Computed values

Calculations on a 2D form of Se2Zr with DFT-PBE yield a calculated bandgap energy of 0.50 eV. With HSE06@PBE, we obtain for the (10-10) face of wurtzite CdSe (P63mc) (slab thickness = 11.2 Å) a calculated bandgap energy of 1.93 eV. As measured, bulk CdSe (P63mc) has a band gap of 1.7 eV (bulk). Calculations on the (0001) face of ilmenite O3SnZn (slab thickness = 4.8 Å) with DFT-PBE yield a calculated bandgap energy of 2.40 eV. Experimentally, bulk O3SnZn (R-3) has a band gap of 3.7 eV (powder, optical absorption). Calculations on the (11-20) face of MgSe3Zn2 (P3m1) (slab thickness = 6.1 Å) with DFT (LDA) yield a calculated bandgap energy of 2.06 eV. Calculations on a (100)-oriented slab of MoTa (thickness ≈ 10 Å, Ti substituted for the outermost Ta) with vdW-DF-cx yield a calculated bandgap energy of 0.00 eV. With DFT (LDA), we obtain for a 2D form of GeS4Se4Sn3 (P3m1) (2-layer) a calculated bandgap energy of 0.32 eV. With SCAN, we obtain for the (001) face of tetragonal rutile O2Sn (slab thickness = 8.0 Å) a calculated bandgap energy of 0.99 eV. As measured, bulk O2Sn (P42/mnm) has a band gap of 3.6 eV (bulk). Calculations on a (110)-oriented slab of AsIn (with a thickness of about 9 Å) with HSE06@PBE yield a calculated bandgap energy of 1.40 eV. Calculations on the (110) face of GeRu2Zn (P4/mmm) (slab thickness = 8.4 Å) with DFT-PBEsol yield a calculated bandgap energy of 0.00 eV. Calculations on the (100) face of Mg5O6Zn (C2/m) (slab thickness = 19.0 Å) with PBE0@PBE yield a calculated bandgap energy of 5.63 eV. With HSE06@PBE, we obtain for a 2D form of MoS6W2 (Cm) (2-layer) a calculated bandgap energy of 1.87 eV. Calculations on Li2Sc2TeSe3 (R3m) with DFT-PBEsol yield a calculated bandgap energy of 0.67 eV. With PW91, we obtain for the (11-20) face of Si2Sn (P3m1) (8.3 Å film with H-terminated surfaces) a calculated bandgap energy of 1.23 eV. With PW91, we obtain for the (001) face of P2Zn (P41212) (slab thickness = 4.6 Å) a calculated bandgap energy of 1.54 eV. As measured, bulk P2Zn (P41212) has a band gap of 2.21 eV (optical spectra). Calculations on PtS4Sn (P2/m) with DFT (LDA) yield a calculated bandgap energy of 0.58 eV. With DFT-PBE, we obtain for the (110) surface of pyrite-type ZnSe2 (Pa-3) (9.0 Å film) a calculated bandgap energy of 0.86 eV. With PBEsol+SOC, we obtain for 4H-Au (P63/mmc) a calculated bandgap energy of 0.00 eV. In the lab, Au (phase not stated) shows a band gap of 0 eV (a metal, no gap). Calculations on the (010) face of Al2AsGa3Sb4 (Cm) (slab thickness = 4.3 Å) with DFT-PBEsol yield a calculated bandgap energy of 1.20 eV. Calculations on cubic GaN with DFT-PBEsol yield a calculated bandgap energy of 1.50 eV. When GaN (F-43m) is measured, the band gap is 3.3 eV (cubic). Calculations on Ba2O6RuSn (Fm-3m) with DFT (LDA) yield a calculated bandgap energy of 0.00 eV. Calculations on alpha-quartz O2Si with HSE06@PBE yield a calculated bandgap energy of 7.79 eV. Experiment gives it a band gap of 8.9 eV (hexagonal, direct). With DFT-PBEsol, we obtain for the (10-10) surface of TiPdGe (P-62m) (13.2 Å film) a calculated bandgap energy of 0.00 eV. Calculations on a 2D form of CdI2-type Br2Mg (2-layer) with HSE06@PBE yield a calculated bandgap energy of 5.87 eV. Measurements on bulk Br2Mg (P-3m1) find a band gap of 8.2 eV. With HSE06@PBE, we obtain for a 2D form of As4Br3P3 (Cm) (2-layer) a calculated bandgap energy of 1.20 eV.